Calculated properties

Task: estimate the DFT (PBEsol) result for SmY (space group P6₃/mmc) (remark: not the ground state).
Answer: incompressibility 29 GPa

Q: What does DFT (PBEsol) give for ordered AlP₀.₅As₀.₅ (space group P3m1) (in the Ga₂PAs lattice)?
A: The incompressibility is 84 GPa.

Q: What does PET-OMat-S (machine-learned potential) give for In₂CS (space group P3m1)?
A: The incompressibility is 62 GPa.

Task: estimate the DFT (PBE) result for ScLuF₆ (space group P2/m).
Answer: incompressibility 92 GPa

Q: What does SevenNet-l3i5 (machine-learned potential) give for MnP-type cobalt arsenide?
A: The incompressibility is 155 GPa.
In the lab, it shows a bulk modulus of 123 GPa (MnP-type orthorhombic, high-pressure diffraction).

Q: What does PET-MAD-S 1.6+D3(BJ) (machine-learned potential) give for CsYF4 (space group R-3m)?
A: The incompressibility is 57 GPa.

Task: estimate the DFT (PBEsol) result for LaLuO3 (space group P3m1).
Answer: incompressibility 136 GPa

Task: estimate the DFT (PBEsol) result for Th₂SbO₂I (space group P4mm) (in the Th₂AsO₂I lattice).
Answer: incompressibility 82 GPa

Task: estimate the DFT-LDA result for cadmium oxide (space group Fm3̄m).
Answer: incompressibility 162 GPa
Measurements on CdO (Fm-3m) find a bulk modulus of 148 GPa (monteponite, isothermal).

Task: estimate the PET-OMat-S+D3(BJ) (machine-learned potential) result for Cu₃SbS₃ (space group R3c).
Answer: incompressibility 49 GPa

Task: estimate the DFT (PBEsol) result for ZrCoP (space group F4̄3m).
Answer: incompressibility 184 GPa

Q: What does PET-OMat-S (machine-learned potential) give for ordered YSc₀.₅Al₀.₅N₂ (space group R3̄m)?
A: The incompressibility is 172 GPa.

Task: estimate the DFT (PBE) result for fluorite-type strontium chloride (space group Fm3̄m).
Answer: incompressibility 34 GPa
In the lab, it shows a bulk modulus of 34.3 GPa (195 K, from ultrasonic pulse-echo elastic constants).

Q: What does DFT (PBEsol) give for Ga₅AlN₆ (space group R3)?
A: The incompressibility is 191 GPa.

Task: estimate the MACE-MPA-0 (machine-learned potential) result for ordered Ta₀.₂₅Nb₀.₇₅C (space group R3̄m).
Answer: incompressibility 346 GPa

Q: What does DFT (PBEsol) give for LaPd2Al3 (space group P6/mmm)?
A: The incompressibility is 115 GPa.

Q: What does MACE-MPA-0 (machine-learned potential) give for ordered NiS₀.₅Se₀.₅ (space group P6̄m2)?
A: The incompressibility is 119 GPa.

Task: estimate the r2SCAN meta-GGA result for anatase titanium dioxide (space group I4₁/amd).
Answer: incompressibility 199 GPa
As measured, it has a bulk modulus of 183 GPa (anatase).

Task: estimate the PET-OMAD-S (machine-learned potential) result for copper tantalum selenide (space group P4̄3m).
Answer: incompressibility 36 GPa

Task: estimate the DFT (PBEsol) result for tellurium-I.
Answer: incompressibility 36 GPa
In experiments on Te (P3221), the bulk modulus is 23.3 GPa (298 K).

Q: What does rev-vdW-DF2 give for ordered W₀.₅Mo₀.₅STe (space group P6̄m2)?
A: The incompressibility is 51 GPa.

Q: What does MACE-MPA-0 (machine-learned potential) give for ordered Hf₀.₅Zr₀.₅GeO₄ (space group P2)?
A: The incompressibility is 175 GPa.

Q: What does MACE-MPA-0 (machine-learned potential) give for CSi₃ (space group P3m1)?
A: The incompressibility is 83 GPa.

Task: estimate the BLYP result for L12 Pt₃In (space group Pm3̄m).
Answer: incompressibility 167 GPa

Q: What does PET-OMAD-S (machine-learned potential) give for In₂CTe (space group R3̄m)?
A: The incompressibility is 80 GPa.

Task: estimate the PET-OMat-S (machine-learned potential) result for zinc-blende AlP (space group F-43m).
Answer: incompressibility 82 GPa
In the lab, AlP (F-43m) shows a bulk modulus of 95 GPa.

Q: What does GFN1-xTB (tight binding) give for ordered GaP₀.₅As₀.₂₅Sb₀.₂₅ (space group P4̄2m)?
A: The incompressibility is 63 GPa.

Task: estimate the PET-OMat-S (machine-learned potential) result for tetragonal yttrium oxychloride.
Answer: incompressibility 72 GPa

Task: estimate the PBE+D3(BJ) result for hafnia (space group P3̄m1).
Answer: incompressibility 69 GPa
Measurements on HfO2 (PbCl2 type, Pnma) find a bulk modulus of 340 GPa.

Task: estimate the MACE-MPA-0 (machine-learned potential) result for WCrAlC (space group P6₃mc).
Answer: incompressibility 210 GPa

Task: estimate the DFT (PBE) result for Al2NP (space group P3m1).
Answer: incompressibility 111 GPa

Task: estimate the MACE-MPA-0+D3(BJ) (machine-learned potential) result for ordered Na₀.₅Li₀.₅TaO₃ (space group Fm3̄m).
Answer: incompressibility 194 GPa